DFT results

Ag$_{2}$Se$_{3}$ in Immm by DFT-r2SCAN -> density 6.630 g/cm³, mean distance to the nearest neighbour 2.653 Å, lattice constant a 2.941 Å, lattice constant b 8.508 Å, lattice constant c 9.062 Å, mean distance from the Se site to its first shell of neighbours 2.742 Å
elemental selenium in R$\bar{3}$m by PBEsol+D3(BJ) -> volume 23.3 Å³/atom [experiment: Se (P21/c): volume 30.13 Å³/atom (diffraction)]
AgAuGa$_{2}$Se$_{4}$ in Aem2 by PET-MAD-S 1.6 (machine-learned potential) -> highest zone-centre vibration of the computed cell 264.2 cm⁻¹, energy relative to the I-4 order 40.96 meV/atom
IrRu$_{8}$ in I4/mmm by HSEsol -> volume 13.1 Å³/atom
ZrNbMo$_{2}$Cr$_{4}$C$_{4}$ in I4mm, at 2.5 GPa by MS1 -> density of states within about 0.4 eV of the Fermi level 0.587 states/eV per atom
EuMgAl$_{3}$ in I$\bar{4}$m2 by SevenNet-0 (machine-learned potential) -> lowest optical phonon at the zone centre (negative if imaginary) 81.04 cm⁻¹
LaRuSi$_{2}$ in Cmcm, on the lattice of LaFeSi2 by HISS -> density of states within about 0.2 eV of the Fermi level 0.348 states/eV per atom
V$_{2}$CoNiSi$_{2}$ in P$\bar{4}$m2 by MACE-MPA-0 (machine-learned potential) -> bulk modulus 185 GPa
Mg$_{3}$MnO$_{4}$ in Pmmm, +1.6% biaxial strain in the (010) plane by DFT-PBEsol -> magnetic moment 0.00 μB/atom
MgTiSi2O7 in C2 by sX-LDA -> computed band gap 5.09 eV
OsPd$_{8}$ in I4/mmm by DFT-PBEsol (remark: doubtful: two programs disagree under PBEsol) -> magnetic moment 0.15 μB/atom
Ge2SeTe in Cm, +3% biaxial strain in the (001) plane, other dimensions held by DFT-HSE06 -> computed band gap 0.76 eV
FeIr$_{3}$ in Pm$\bar{3}$m, +0.75% uniaxial strain along [110] by OFR2 -> magnetic moment 0.00 μB/atom
Zr$_{2}$MoGe$_{2}$ in P4/mbm by DFT-HSE06 -> formation energy -0.79 eV/atom
Sc$_{8}$Sn$_{4}$TeSe$_{3}$ in R$\bar{3}$m by PET-OMat-S (machine-learned potential) -> volume 23.8 Å³/atom
Fe$_{2}$PtPdNi$_{2}$ in P4/mmm by DFT-PBEsol -> density of states within about 0.2 eV of the Fermi level 1.121 states/eV per atom, spin polarisation near the Fermi level -60.37 %, shear modulus (Hill average) 88.75 GPa, Young's modulus (Hill average) 234.6 GPa, elastic constant C11 377.4 GPa, elastic constant C12 105.7 GPa
NiCu6Al7 in P2/m by BEEF-vdW -> computed band gap 0.00 eV
AgZnGaS3 in Cm, -1% biaxial strain in the (001) plane by DFT-HSE06 -> longest distance from Zn to its first shell of neighbours 2.398 Å
Lu$_{5}$CuSe$_{6}$S$_{2}$ in R3m by DFT-PBEsol -> volume 25.1 Å³/atom
lead hafnium oxide in P4mm by DFT-PBEsol -> electron effective mass 0.31 m_e
Ge2H6O2Se in Cmcm by HSE06+D3 -> computed smallest direct gap 3.876 eV
Ga$_{4}$AlAs$_{3}$Sb$_{2}$ in Imm2 by DFT-PBEsol -> volume 25.0 Å³/atom
FeSnPb in Ima2, spins ferromagnetic by DFT-r2SCAN -> volume 21.5 Å³/atom
FePtNi$_{4}$ in C2/m by EAM (force field) -> shear modulus (Hill average) 66.98 GPa, Young's modulus (Hill average) 179.6 GPa, Poisson's ratio (Hill average) 0.341, longitudinal speed of sound in a polycrystal 4.824 km/s, transverse speed of sound in a polycrystal 2.372 km/s, elastic Debye temperature 353.5 K